DFT results

crystal; symmetry; case; functional; remark; volume [Å³/atom]; experimental value
SnZn2O3; I4/mmm; -; SevenNet-l3i5 (machine-learned potential); -; 12.7; -
body-centered tetragonal tin; I4/mmm; -; r2SCAN; doubtful; 27.1; volume 29.51 Å³/atom (diffraction)
BN; P-6m2; -3% biaxial strain in the (0001) plane; optB88-vdW; -; 8.4; unstrained BN (F-43m): volume 5.91 Å³/atom (diffraction)
aluminum antimonide; F-43m; +3% uniaxial strain along [110]; revPBE+D3; -; 30.1; unstrained AlSb (F-43m): volume 28.86 Å³/atom (diffraction)
ZB indium phosphide; -; -1.5% biaxial strain in the (001) plane; PET-MAD-S 1.6 (machine-learned potential); -; 25.4; unstrained InP (F-43m): volume 25.41 Å³/atom (diffraction)
K4ZnAsP; R3m; -; PBE; -; 35.9; -
anti-CdI2-type tantalum hemicarbide; -; +3% uniaxial strain along [0001]; PBE; -; 14.2; unstrained Ta2C (P-3m1): volume 13.77 Å³/atom (293 K, diffraction)
rutile tin dioxide; -; -1.5% biaxial strain in the (001) plane; r²SCAN+D3(BJ); -; 11.8; unstrained SnO2 (P42/mnm): volume 11.92 Å³/atom (diffraction)
LiZnP; F-43m; -; r2SCAN; -; 15.5; volume 16.08 Å³/atom (diffraction)
InGaN2; R-3m; -; PBE+D3; -; 11.2; -
LuScP2O8; I-4m2; -; PET-OMAD-S (machine-learned potential); -; 11.0; -
Cd2STe; P-4m2; +1.5% biaxial strain in the (001) plane; PBE; -; 31.6; -
VMoC; I-4m2; -; PET-MAD-S 1.6 (machine-learned potential); -; 11.9; -
NbVB; P3m1; -; PBE; -; 13.2; -
MoTaCN; P4/mmm; -; MACE-MPA-0 (machine-learned potential); -; 10.5; -
BaSr3; Fm-3m; -; PET-OMAD-S (machine-learned potential); -; 52.9; -
InAl2P2As; P3m1; -; PBEsol; -; 22.8; -
antifluorite lithium selenide; -; -; PBEsol; -; 17.5; volume 18.05 Å³/atom (diffraction)
NbZn2; Fd-3m; -; PBEsol; -; 14.4; NbZn2 (P63/mmc): volume 15.02 Å³/atom (diffraction)
TaSiC2; P-4m2; -; PET-OMAD-S (machine-learned potential); -; 12.2; -
β-SrCN2; R-3m; -; PET-OMat-S (machine-learned potential); -; 17.7; volume 17.12 Å³/atom (293 K, diffraction)
hcp Mg; P63/mmc; -; RPBE; -; 23.6; volume 23.79 Å³/atom (diffraction)
MgAg2Cd; Fm-3m; -; PBEsol; -; 17.8; volume 18.29 Å³/atom (diffraction)
rock-salt SnTe; Fm-3m; -; LDA; -; 30.0; volume 31.45 Å³/atom (diffraction)